Simulation summary

| compound | space group | system | method | remark | result | experiment |
|---|---|---|---|---|---|---|
| SnSiTe$_3$ | P$\bar{1}$ | Sb atom occupying a Sn lattice site, 1 in every 6 substituted | hybrid DFT (HSE06) | - | theoretical gap between filled and empty levels 0.000 eV | - |
| ordered GeSe$_{0.75}$S$_{0.25}$ | Cm | - | rev-vdW-DF2 | - | theoretical band gap 0.00 eV | GeSe0.75S0.25 (alloy, Pnma): band gap = 1.27 eV (nanostructure, diffuse reflectance) |
| CaCuBi | F-43m | - | DFT-PBEsol | without LO-TO splitting | highest zone-center phonon 193 cm⁻¹ | - |
| BaCuBiAs | P4/nmm | neutral antisite As on the Cu sublattice, 32-atom supercell | DFT (r2SCAN) | - | mean outward shift of the defect site's first shell of neighbours 0.103 Å; largest shift of a host atom 0.120 Å | - |
| ordered Mg$_{0.25}$Cd$_{0.25}$Zn$_{0.5}$O | R3m | neutral O-site vacancy (next to 1 Cd and 3 Mg), supercell size: 32 atoms, reference: pure elements | DFT (r2SCAN) | - | formation energy 5.04 eV | - |
| Ba$_2$AgIn$_2$ | C2/m | Tl atom occupying an In lattice site (3-fold site), 1 in every 12 substituted | r2SCAN+D3(BJ) | - | density of states within about 0.4 eV of the Fermi level 0.531 states/eV per atom | - |
| CrAl$_3$ (0001) surface | P6$_3$/mmc | 9.1 Å thick | hybrid DFT (HSE06) | - | density of states within about 0.2 eV of the Fermi level 0.336 states/eV per atom; spin polarisation near the Fermi level -37.04 %; largest spin moment on one atom 3.624 μB | - |
| Sr$_2$Rh$_4$InAs$_3$ | C222 | Pt atom occupying a Rh lattice site (site 2 of 3), 1 in every 12 substituted | DFT (r2SCAN) | - | substitution energy 0.34 eV | - |